PET-OMat-S (machine-learned potential) gives Ga_Fe in Hf3FeN (space group Cmcm) (1 in 6) a substitution energy of -0.58 eV.
r2SCAN predicts that Ba2MgAu3Ge4 (space group P-4m2) has a density of states within about 0.4 eV of the Fermi level of 0.354 states/eV per atom.
PET-OMat-S (machine-learned potential) gives Hf3ZrW2Si6C12 (space group P31m) a volume of 12.8 Å³/atom.
PBEsol predicts that AgHg2InSe2S2 (space group Fmm2) has an energy of mixing from AgHg2InS4 and AgHg2InSe4 in the I-42m structure of 4.158 meV/atom.
HSE06 gives BaSrCdAs2 (space group Cmc21) a computed smallest direct gap of 1.203 eV.
LDA gives Zn4S3Se (space group Pmc21) a computed widest gap near the Fermi level of 1.842 eV and a computed gap between filled and empty levels of 1.842 eV.
MS0 gives HgZn2Se2Te (11-20) (space group P3m1) (8.4 Å film) an electron affinity of 4.15 eV.
r²SCAN+rVV10 gives cubic perovskite SrFeO3 a density of states within about 0.4 eV of the Fermi level of 0.165 states/eV per atom, a spin polarisation near the Fermi level of 11.14 % and a largest spin moment on one atom of 3.290 μB. Experimentally, it has an ordered moment of 2.96 μB (for Fe, at 2 K, by neutron diffraction, on a single crystal).
TM predicts that Mg2Ga2S2Se3 (space group P-3m1) has an electron effective mass of 0.17 m_e.
HSE06 predicts that BeZn2Se2Te (11-20) (space group P3m1) (9.9 Å film) has an electron affinity of 3.25 eV.
optB88-vdW predicts that Ti2NbSi2 (space group P4/mbm) has a formation energy of -0.69 eV/atom.
PET-OMat-S (machine-learned potential) predicts that neutral Ga_i in InGa5Sb6 (space group R3) (24-atom cell, from the pure elements) has a formation energy of 0.92 eV.
LDA gives P_S (4-fold site) in Bi2OS2 (space group Cmme) (1 in 12) a computed widest gap near the Fermi level of 0.482 eV and a computed gap between filled and empty levels of 0.000 eV. Experimentally, Bi2OS2 (P4/nmm) has an optical gap of 0.99 eV (from a Tauc plot that assumes a direct transition, at an unstated temperature, by diffuse reflectance, on a powder).
HSEsol gives the (001) surface of Sr2Bi3 (space group Pnna) (9.9 Å film) a work function of 3.21 eV.
HSE06 predicts that neutral V_Al (site 2 of 4) in TiTaPt2Al4 (space group Pmm2) (32-atom cell) has a density of states within about 0.4 eV of the Fermi level of 0.482 states/eV per atom.
r²SCAN+SOC gives Al5P2Sb3 (space group Imm2) (remark: doubtful: it includes the strain energy of another functional's geometry) a formation energy of -0.41 eV/atom.
r²SCAN+rVV10 predicts that Hf4S7Se (space group Cm) has a formation energy of -1.84 eV/atom.
PBEsol+DMFT predicts that CsCuBr3 (space group I4/mmm) has a largest lasting moment of a d shell in the paramagnet of 0.012 μB and a largest instantaneous moment of a d shell of 0.443 μB.
MACE-MPA-0 (machine-learned potential) predicts that B substituting for O in Ti6O (space group C2/m) (1 in 4) has a substitution energy of 5.36 eV.
r2SCAN predicts that a neutral Cd vacancy (next to 6 Te) in Pb2CdSeTe2 (space group C2/m) (36-atom cell, from the pure elements) (remark: doubtful: the cells may differ in a second way, such as a distortion that only some of them made, so their differences needn't come from the stated change) has a formation energy of 1.75 eV.
PBEsol predicts that MnFeS3 (010) (space group P21/m) (11.3 Å film) (remark: doubtful) has a work function of 5.33 eV.
vdW-DF gives Ba2ZnAl2 (010) (space group Immm) (10.3 Å film) a work function of 2.57 eV.
rVV10 predicts that a two-dimensional structure of MnSbTe (space group P3m1) (1 layer) (remark: doubtful) has a work function of 4.68 eV.
LDA predicts that Ga2V2O7 (010) (space group C2/m) (8.5 Å film) has a computed band gap of 0.00 eV.
r²SCAN+D3(BJ)-ATM+SOC predicts that neutral V_Pd (site 1 of 4) in Pd9Al2Bi (space group P4/mmm) (48-atom cell, from the pure elements) (remark: doubtful: it includes the strain energy of another functional's geometry) has a formation energy of 0.75 eV.
LDA predicts that InAlPSb (space group Cc) has a computed smallest direct gap of 0.811 eV.
HSE06 gives RbKPdBr4 (space group Pmmm) (remark: doubtful) a computed widest gap near the Fermi level of 2.633 eV.
LDA gives a (11-20)-oriented film of YIr2O6 (about 10 Å thick (on the ordered crystal's own axes)) (remark: not the ground state) a density of states within about 0.2 eV of the Fermi level of 0.454 states/eV per atom and a largest spin moment on one atom of 0.000 μB.
HSE06 gives In7P2Sb5 (space group Cm) a computed gap between filled and empty levels of 0.037 eV.
r²SCAN+rVV10 predicts that the (010) surface of Ni3CuSn3 (space group Cm) (8.1 Å film) has a surface energy of 1.37 J/m2.
r²SCAN-L predicts that ferroelectric LiTaO3 has a computed widest gap near the Fermi level of 4.026 eV and a computed gap between filled and empty levels of 4.026 eV. Experimentally, it has a band gap of 4.7 eV.
r2SCAN gives Hg substituting for Ag (site 2 of 2) in Sc3PdAg3O8 (space group C2/m) (1 in 6) a net spin moment of the cell of 1 μB and a largest spin moment on one atom of 0.317 μB.